{"compound": "ordered GeS₀.₅Se₀.₅", "space_group": "Pmc2₁", "system": "sheet, 4 layers", "expt.": "bulk GeS0.5Se0.5 (alloy, Pnma): band gap 1.28 eV (optical absorption)", "method": "rev-vdW-DF2", "calculated band-gap energy [eV]": 0.78}
{"compound": "CdNiSe2", "space_group": "R3m", "method": "DFT-PBE", "calculated band-gap energy [eV]": 0.00}
{"compound": "Ge₂Sb₂Te₅ (GST-225)", "space_group": "Cm", "system": "(010) face, 6.0 Å film", "expt.": "bulk Ge2Sb2Te5 (amorphous): optical gap 0.7 eV (Tauc gap, r = 2, approximate, Tauc plot)", "method": "hybrid DFT (HSE06)", "calculated band-gap energy [eV]": 1.04}
{"compound": "(001) orthorhombic zinc monoantimonide surface", "space_group": "Pbca", "system": "12.1 Å film", "expt.": "bulk ZnSb (Pbca): band gap 0.5 eV (298 K)", "method": "DFT-PBEsol", "remark": "doubtful: the gap is so narrow that the bands may be crossed or inverted", "calculated band-gap energy [eV]": 0.07}
{"compound": "Mo (molybdenum)", "system": "(111) face, 10.0 Å film", "expt.": "bulk Mo (Im-3m): band gap 0 eV (a metal, no gap)", "method": "DFT-PBE", "calculated band-gap energy [eV]": 0.00}
{"compound": "GeSnO4", "space_group": "Cmmm", "system": "(010) surface, 13.1 Å film", "method": "HSE06@PBE", "calculated band-gap energy [eV]": 2.51}
{"compound": "In2PAs", "space_group": "P3m1", "system": "(11-20) surface, 6.3 Å film", "method": "optB88-vdW", "calculated band-gap energy [eV]": 1.18}
{"compound": "MgZnF4", "space_group": "Cmmm", "system": "(100) surface, 6.7 Å film", "method": "PBE0@PBE", "calculated band-gap energy [eV]": 7.46}
{"compound": "Bi₂O₂Se (bismuth oxyselenide)", "space_group": "I4/mmm", "method": "PBE0", "calculated band-gap energy [eV]": 1.81}
{"compound": "B2 caesium iodide", "expt.": "optical gap 5.88 eV (9 K, three-photon spectroscopy)", "method": "rSCAN", "calculated band-gap energy [eV]": 4.50}
{"compound": "Mo₆RhNi", "space_group": "Pm-3", "method": "vdW-DF-cx", "calculated band-gap energy [eV]": 0.00}
{"compound": "Al₃Se₂S", "system": "sheet", "method": "DFT-PBE", "calculated band-gap energy [eV]": 2.01}
{"compound": "(100) ordered HgSe₀.₈Te₀.₂ surface", "space_group": "I-4m2", "system": "4.4 Å film", "method": "DFT-PBEsol", "calculated band-gap energy [eV]": 0.98}
{"compound": "HfTiO4", "space_group": "P21/m", "expt.": "HfTiO4 (orthorhombic, Pbcn): optical gap 3.42 eV (nanostructure, nanocrystalline sputtered film, allowed indirect transition, optical transmission)", "method": "HSEsol", "calculated band-gap energy [eV]": 5.10}
{"compound": "ZrHfSe4", "space_group": "I-4m2", "method": "hybrid DFT (HSE06)", "remark": "doubtful: the step to a band edge, which was taken from another method's bands, may not hold here", "calculated band-gap energy [eV]": 0.48}
{"compound": "HfSi (hafnium monosilicide)", "space_group": "P6₃/mmc", "system": "(10-10) face, 6.5 Å film", "method": "DFT-PBEsol", "calculated band-gap energy [eV]": 0.00}
{"compound": "PdAl", "space_group": "P213", "system": "(001) surface, 4.9 Å film", "method": "DFT-PBE", "calculated band-gap energy [eV]": 0.00}
{"compound": "La₂ScInO₆", "space_group": "P2₁/c", "method": "WC", "calculated band-gap energy [eV]": 4.21}
{"compound": "hexagonal molybdenum(IV) telluride", "system": "sheet, 2 layers", "expt.": "MoTe2 (P63/mmc): optical gap 1.1 eV (nanostructure, 1 layer, absorption spectrum)", "method": "HSE06@PBE", "calculated band-gap energy [eV]": 1.37}
{"compound": "(010) ordered Ga₀.₇₅Al₀.₂₅N surface", "space_group": "Cm", "system": "4.7 Å film", "expt.": "Ga0.75Al0.25N (alloy, P63mc): band gap 3.95 eV (film, 106 nm, 300 K, spectroscopic ellipsometry)", "method": "HSE06@PBE", "calculated band-gap energy [eV]": 2.69}
{"compound": "SrTe (strontium monotelluride)", "system": "(110) film, about 9 Å thick, with Ba for the outermost Sr", "method": "DFT (LDA)", "calculated band-gap energy [eV]": 1.89}
{"compound": "ZnSiN₂ (zinc silicon nitride)", "space_group": "P3m1", "system": "(11-20) face, 6.1 Å film", "method": "revPBE+D3(BJ)", "calculated band-gap energy [eV]": 1.38}
{"compound": "(10-10) Be₂Cr surface", "space_group": "P6₃/mmc", "system": "10.9 Å film", "method": "DFT (LDA)", "remark": "doubtful", "calculated band-gap energy [eV]": 0.00}
{"compound": "CaMoS2Cl", "space_group": "I-4m2", "system": "(100) surface, 3.8 Å film", "method": "DFT (LDA)", "calculated band-gap energy [eV]": 0.00}